First-principles data

AuCuBr2 (gold copper bromide) in P-4m2, using the AgCuBr2 cell parameters by HSE03 → theoretical direct gap Eg,dir 1.100 eV
LiNbO2 in P63/mmc, at 1.5 GPa by mBJ → orientationally averaged effective hole mass (harmonic average) 0.769 m₀
ordered Mg0.5Zn0.5O in P3m1, under biaxial strain of +3% in the (11-20) plane by DFT (LDA) → strain energy per atom 10.86 meV/atom, mean biaxial stress (tension positive) 5.330 GPa
ordered Nb3Ga0.5Al0.5 in Pm-3 by DFT-PBEsol → average volume per atom 16.8 Å³ per atom
MnFe2Pd4Co5 intermetallic in Pmm2 by vdW-DF-C09 → D(E) averaged from about 0.4 eV below to about 0.4 eV above EF 1.046 states/eV per atom, near-EF spin polarization -30.11 %, maximum site-projected spin moment 2.990 μB
Sn2Mo2SSe7 in P3m1 by HSEsol → theoretical bandgap energy 0.00 eV
Cr2SbTe in P-6m2, +2.4% biaxial strain in the (0001) plane, other dimensions held by r2SCAN+rVV10 → theoretical bandgap energy 0.00 eV
Ag2GeWSe6 in R3 by PET-OMat-S (machine-learned potential) → GH 9.18 GPa, VRH Young's modulus 25.72 GPa, elastic stiffness coefficient c11 79.66 GPa, elastic stiffness coefficient c12 44.28 GPa, elastic stiffness coefficient c13 25.11 GPa, elastic stiffness coefficient c33 56.89 GPa
Co2Pd intermetallic in P-3m1 by DFT-PBE → magnetic moment per atom 1.24 μB/atom
MgZnNI in R3m, under 8 GPa pressure by PBE+D3 → average volume per atom 15.6 Å³ per atom
PtNi3 intermetallic in Pm-3m, using the MnNi3 cell parameters by DFT-r2SCAN → D(E) averaged from about 0.2 eV below to about 0.2 eV above EF 1.143 states/eV per atom, near-EF spin polarization -73.48 %, maximum site-projected spin moment 0.831 μB
PbSnO3 in Amm2 by DFT-PBE → crystal density 8.688 g cm⁻³, avg. NN distance rNN 2.124 Å, lattice parameter a 4.123 Å, unit cell dimension b 5.857 Å, unit cell dimension c 5.919 Å, mean distance d_avg of the 6 nearest atoms from the Sn site 2.086 Å; vs experiment: PbSnO3 (phase not stated): density = 8.1 g/cm³
SbNbTe4 in P-6m2 by DFT (LDA) (remark: doubtful: it includes the strain energy of another functional's geometry) → ΔHf -0.15 eV per atom
thorium dodecaboride in Fm-3m, under 10 GPa pressure by DFT-r2SCAN (remark: without LO-TO splitting) → highest Γ-point phonon frequency 1009 cm-1
PbSi7C4Ge4 in P3m1, under 5 GPa pressure by LAK → D(E) averaged from about 0.4 eV below to about 0.4 eV above EF 0.248 states/eV per atom
defect chalcopyrite cadmium selenogallate in I-4 by DFT-PBE (remark: without LO-TO splitting) → highest Γ-point phonon frequency 240 cm-1; vs experiment: highest zone-centre phonon = 257 cm⁻¹ (single crystal, room-temperature Raman)